Simulation summary

We ran SevenNet-0 (machine-learned potential) on LaLuCu2O2S2 (P4mm) and found that its volume is 15.8 Å³/atom. We ran MN12-SX on wurtzite BeO (P63mc) (+2% biaxial strain in the (10-10) plane) and found that its calculated minimum direct band gap is 9.188 eV. Experimentally, unstrained BeO (bromellite, P63mc) has a band gap of 10.2 eV. When TaTiSn2C4 (P3m1, No. 156) is calculated with LDA, the formation enthalpy is 0.46 eV/atom. When Co2GaAl (P4/mmm, No. 123) is calculated with r2SCAN, the room-temperature resistivity is 5.0 μΩ·cm. We ran HSE06 on CGe2Pb4Si (I-42m, No. 121) and found that its average DOS within approximately ±0.4 eV of the Fermi level is 0.107 states/eV per atom and its E_mix (ref. CGe2Si5 and CGe2Pb5, both I-42m) is 162.6 meV per atom. When MgZn2SSe2 (Immm, No. 71) is calculated with HSE06 (remark: doubtful), the harmonic mean of the directional hole effective masses is 0.434 m₀. When tetragonal PbTiO3 (P4mm) (-3.6% uniaxial strain along [100], other dimensions held) is calculated with HSE06, the calculated minimum direct band gap is 3.630 eV. When AgIn2BiI6 (R3, No. 146) is calculated with HISS (remark: without LO-TO splitting), the highest-frequency Γ mode without LO–TO splitting is 122 1/cm. When Pd2Si (P4/nmm, No. 129) is calculated with LDA, the average DOS within approximately ±0.4 eV of the Fermi level is 0.183 states/eV per atom. We ran HSE06 on MgZnO2 (Pmmn) (at 8 GPa) and found that its calculated minimum direct band gap is 5.094 eV. When MgZnO2 (alloy, P63mc) is measured, the band gap is 4.5 eV (film). When HfZr3Hg2 (P4mm, No. 99) is calculated with optB88-vdW, the formation enthalpy is -0.28 eV/atom. We ran PET-MAD-S 1.6 (machine-learned potential) on La3YSc4Sb4 (I4mm, No. 107) (+5.4% shear, axes [001] and [100]) (remark: without LO-TO splitting) and found that its highest-frequency Γ mode without LO–TO splitting is 237 1/cm. We ran PBEsol on HfRu2P2 (I4/mmm, No. 139) and found that its lowest ω_opt(Γ) (< 0 if imaginary) is 80.02 1/cm. We ran PBEsol on Ba2ZnF6 (P-3m1, No. 164) and found that its formation enthalpy is -3.36 eV/atom. We ran r2SCAN on TaNbVN3 (Cm, No. 8) and found that its calculated band gap E_g is 0.00 eV. When V9Ti2Re (Cmmm, No. 65) (+3% biaxial strain in (010), no Poisson relaxation) is calculated with r2SCAN (remark: without LO-TO splitting), the highest-frequency Γ mode without LO–TO splitting is 250 1/cm. When MoSe2 (R-3m, No. 166) is calculated with HSE06, the calculated band gap E_g is 0.00 eV. When MoSe2 (P63/mmc) is measured, the band gap is 1.09 eV (indirect, bulk). When SrPbTeO6 (P312) is calculated with r2SCAN, the harmonic mean of the directional hole effective masses is 4.582 m₀. When WAs2 (C2/m, No. 12) (+0.5% equibiaxial strain in (001)) is calculated with r2SCAN (remark: without LO-TO splitting), the highest-frequency Γ mode without LO–TO splitting is 285 1/cm. When RbNaTe (P4/nmm, No. 129) is calculated with HSE06, the calculated minimum direct band gap is 2.756 eV. When AuSn (Fm-3m, No. 225) is calculated with PBEsol (remark: doubtful), the average DOS within approximately ±0.4 eV of the Fermi level is 0.508 states/eV per atom. We ran PBEsol on MgCd4Te5 (I-4) and found that its VRH shear modulus G is 13.50 GPa, its modulus of elasticity (Hill average) is 36.42 GPa, its C11 is 54.87 GPa, its C12 is 30.84 GPa, its C13 is 34.66 GPa and its C33 is 51.00 GPa. We ran HSE06 on Ta2NbWO6 (R3, No. 146) and found that its volume is 11.2 Å³/atom. We ran r2SCAN+D3(BJ)-ATM on Rb2PdHg2Cl8 (C2/m) and found that its low-frequency dielectric constant is 7.6. We ran PET-OMat-S (machine-learned potential) on ThSi2-type YSi2 (I41/amd) (+3% biaxial strain in the (110) plane) and found that its lowest ω_opt(Γ) (< 0 if imaginary) is 82.78 1/cm. We ran r2SCAN on Ba3RaPd2O6 (C2, No. 5) (remark: doubtful: the gap is so narrow that the bands may be inverted) and found that its harmonic mean of the directional hole effective masses is 1.823 m₀. When Ta3V2W (Cmmm, No. 65) is calculated with r2SCAN, the volume is 16.1 Å³/atom. We ran LDA on Cu2CoHfSe4 (I-42m) and found that its average DOS within approximately ±0.4 eV of the Fermi level is 0.620 states/eV per atom and its largest local magnetic moment (spin contribution) is 1.832 μ_B. We ran r2SCAN on Cd3Mg3S4Se2 (P3m1) and found that its CBM effective mass is 0.21 m₀. We ran PBEsol on TaNb2Ge6 (C222) and found that its average DOS within approximately ±0.2 eV of the Fermi level is 0.395 states/eV per atom, its VRH shear modulus G is 117.8 GPa, its modulus of elasticity (Hill average) is 284.3 GPa, its polycrystalline Poisson's ratio ν (Hill average) is 0.207, its v_L (polycrystal) is 5.839 km/s and its v_t (polycrystal) is 3.551 km/s. We ran r2SCAN on Ca3P2O8 (C2/m, No. 12) and found that its low-frequency dielectric constant is 25.9. As measured, Ca3P2O8 (α, P21/c) has a static permittivity of 9.1 (ceramic, microwave frequency, sintered 1500 C for 10 min). We ran PET-OMat-S+D3(BJ) (machine-learned potential) on CdIn2GeSb3As (Cm, No. 8) and found that its formation enthalpy is 0.02 eV/atom.